Calculated properties

| compound | space group | case | experimental value | theory | remark | result |
|---|---|---|---|---|---|---|
| CaAg4P2 | Cmmm | - | - | PBEsol | without LO-TO splitting | highest zone-center phonon frequency 399 cm-1 |
| SnGe7C2 | I-4m2 | biaxial ε_∥ = +1%, (100) plane | - | GFN1-xTB (tight binding) | - | density of states within about 0.2 eV of the Fermi level 0.190 states/eV per atom; energy relative to the unstrained cell 0.343 meV/atom; mean in-plane stress, positive in tension 0.678 GPa |
| CaLaYZn | I4/mmm | - | - | PBEsol | - | lowest optical phonon at the zone centre (negative if imaginary) 60.52 cm⁻¹ |
| Hg2GeTe4 | I-42m | - | Hg2GeTe4 (I-4): hole mass 0.21 m_e (polycrystal, 323 K, density-of-states mass from Seebeck and Hall data) | rev-vdW-DF2 | doubtful: the gap is so narrow that the bands may be inverted | hole mass (harmonic mean over directions) 0.088 m_e |
| MgYSn2 | P4/mmm | - | - | MACE-MPA-0 (machine-learned potential) | - | bulk modulus 55 GPa |
| LiAgPb2Br6 | R3 | - | - | MACE-MPA-0 (machine-learned potential) | - | volume 31.9 Å³/atom |
| Tl2HgSiSe4 | I-42m | +2.4% shear deformation between [110] and [001] | - | MS2 | - | calculated smallest direct gap 0.990 eV |
| In4As3Sb | R3m | - | - | GFN1-xTB (tight binding) | - | volume 29.7 Å³/atom |
| chalcopyrite silver gallium diselenide | - | +1.6% strain applied along the [110] axis | unstrained AgGaSe2 (chalcopyrite, I-42d): a = 5.973, c = 10.88 Å; unstrained AgGaSe2 (tetragonal, I-42d): density 5.741 g/cm³ (single crystal) | HSE06 | - | lattice constant a 6.077 Å; lattice constant c 10.94 Å; density 5.518 g/cm³; mean distance to the nearest neighbour 2.487 Å; shortest distance from Se to its first shell of neighbours 2.426 Å; longest distance from Se to its first shell of neighbours 2.684 Å |
| YTeF | P63mc | - | - | PBEsol | - | elastic Debye temperature 226.7 K |
| SrBi2O4 | R-3m | uniaxial strain ∥ [11-20]: +4.5%, transverse dimensions constant | - | PBEsol+D3(BJ) | - | calculated smallest direct gap 2.418 eV |
| CaLaZn4 | F-43m | - | - | PET-OMat-S (machine-learned potential) | - | volume 20.9 Å³/atom |
| LuIr2 | Fd-3m | - | - | HSE06 | doubtful: it includes the strain energy of another functional's geometry | formation energy -0.87 eV/atom |
| GaBNSb | P3m1 | biaxial ε_∥ = +1.2%, (0001) plane | - | r2SCAN | - | strain normal to the (0001) plane -0.275 % |
| Ag2ZnSnS2Se2 | Fmm2 | - | - | PBEsol | - | lowest optical phonon at the zone centre (negative if imaginary) 35.54 cm⁻¹ |
| Ta2WN3 | P-62c | - | - | HSE06 | without LO-TO splitting | highest zone-center phonon frequency 694 cm-1 |
| CaMgPd2Al2 | P-3m1 | - | - | r2SCAN | - | density 4.735 g/cm³; mean distance to the nearest neighbour 2.724 Å; lattice constant a 4.403 Å; lattice constant c 6.917 Å; mean distance from the Al site to its 10 nearest neighbours 2.880 Å |
| Ga2Sc3N5 | R3m | - | - | r2SCAN | - | formation energy -1.30 eV/atom |
| CdZnS2 | R3m | - | - | HISS | - | calculated smallest direct gap 2.919 eV |
| Mo6RhCu | Pm-3 | - | - | LDA | - | density of states within about 0.2 eV of the Fermi level 1.093 states/eV per atom |
| TiMoGe | I4/mmm | - | - | PBEsol | - | lowest optical phonon at the zone centre (negative if imaginary) 120.4 cm⁻¹ |
| Li2BaTiO4 | I-42m | - | - | DD-RSH-CAM | - | calculated smallest direct gap 7.876 eV |
| In2Al3N5 | R-3m | -1% uniaxial strain along [11-20] | - | r2SCAN | - | energy relative to the unstrained cell 1.266 meV/atom; uniaxial stress, positive in tension -3.905 GPa |
| Sr6AlFeO2 | Fm-3m | -1% uniaxial strain along [111] | - | r2SCAN | doubtful | lowest optical phonon at the zone centre (negative if imaginary) -33.17 cm⁻¹ |